| Compound | Symmetry | Case | experiment | Method | Remark | Result |
|---|---|---|---|---|---|---|
| KLiHgSe2 | I-4m2, #119 | - | - | GGA-PBEsol | - | bulk modulus 25 GPa |
| Mn2Fe | C2/c, #15 | - | - | r²SCAN | - | calculated band gap 0.00 eV |
| Al4NP2As | P-4m2, #115 | - | - | PET-OMat-S (machine-learned potential) | - | formation energy from the elements -0.59 eV/atom |
| NbVF6 | I4/mmm | - | - | DFT-LDA | - | calculated band gap 0.00 eV |
| Zr2Co2Ag | Immm | -0.75% biaxial strain in the (001) plane | - | TM | - | total magnetic moment per atom 0.15 μB per atom |
| SrInO6I | P312, #149 | - | - | GAM | - | average volume per atom 15.3 Å³/atom |
| Hf2ScCu3Al6 | C2/m, #12 | - | - | GGA-PBEsol | - | aggregate compressional wave velocity VP 5.731 km/s; transverse sound velocity vt of the polycrystalline aggregate 3.411 km/s; ΘD (elastic) 448.8 K |
| TiMnRhSi | F-43m, #216 | - | - | DFT-LDA | - | lowest q = 0 optical phonon frequency ν_opt (minus sign if imaginary) 267.3 1/cm |
| NaAcSbH | P-6m2, #187 | - | - | GGA-PBEsol | - | maximum phonon frequency at Γ (simulation cell) 877.4 1/cm |
| Rb2CaCl4 | I4/mmm, #139 | - | - | r²SCAN | - | harmonic average of the effective mass of holes over crystal directions 2.678 mₑ |
| Cu3Sn | I4/mmm | - | Cu3Sn (Cmcm): volume = 14.29 Å³/atom (293 K, diffraction) | r2SCAN+SOC | - | average volume per atom 14.0 Å³/atom |
| Ni2CuIn3 | P-3m1, #164 | - | - | HSE12s | - | calculated band gap 0.00 eV |
| Na2AgBr3 | I4/mmm, #139 | - | - | r2SCAN+D3(BJ)-ATM | - | average high-frequency dielectric constant 3.458; orientationally averaged refractive index in the long-wavelength limit 1.859; signed birefringence (nε − nω) -0.043 |
| PdPt5Ag2 | P2/m | - | - | r²SCAN | - | formation energy from the elements -0.03 eV/atom |
| ZrNbN2 | C2/m, #12 | - | - | optB86b-vdW | - | DOS near EF (about ±0.4 eV) 0.452 states/eV per atom |
| InGa4P4Sb | R3m | - | - | DFT-LDA | - | DOS near EF (about ±0.2 eV) 0.142 states/eV per atom |
| MgScZnPt | P4mm, #99 | - | - | rSCAN | doubtful | average electron speed at the Fermi level 5.556 10⁵ m/s |
| TiNiAl4 | Amm2, #38 | - | - | r²SCAN | - | DOS near EF (about ±0.2 eV) 0.506 states/eV per atom; ħω_p (directional average) 4.046 eV; direction-averaged ρλ 13.91 10⁻¹⁶ Ω m² |
| TaMo2W3 | P4/mmm | on the lattice of TaNb2W3 | - | GGA-PBEsol | - | ρλ product along [001] 9.183 10⁻¹⁶ Ω m² |
| HfSiC2 | Pmn21, #31 | - | - | r²SCAN | - | density ρ 8.389 g/cm3; average distance from each atom to its closest neighbor 1.948 Å; a 3.290 Å; lattice constant b 7.955 Å; c-axis lattice parameter 3.488 Å; average of the 4 shortest interatomic distances from the Hf site 2.293 Å |
| Na2LaBiS4 | P2/m, #10 | +0.5% strain applied along the [100] axis | - | GGA-PBEsol | - | strain energy Es 0.086 meV/atom; uniaxial stress (tension positive) 0.228 GPa |
| HfZrMo2Si2 | Cm, #8 | - | - | GGA-PBEsol | - | formation energy from the elements -0.58 eV/atom |
| TaMo5Rh2 | P-4m2, #115 | - | - | r²SCAN | - | density ρ 11.59 g/cm3; average distance from each atom to its closest neighbor 2.549 Å; a 4.966 Å; c-axis lattice parameter 5.033 Å; average of the 14 shortest interatomic distances from the Mo site 2.900 Å |
| TaNbMoAl | P4mm, #99 | - | - | HSE | - | formation energy from the elements -0.23 eV/atom |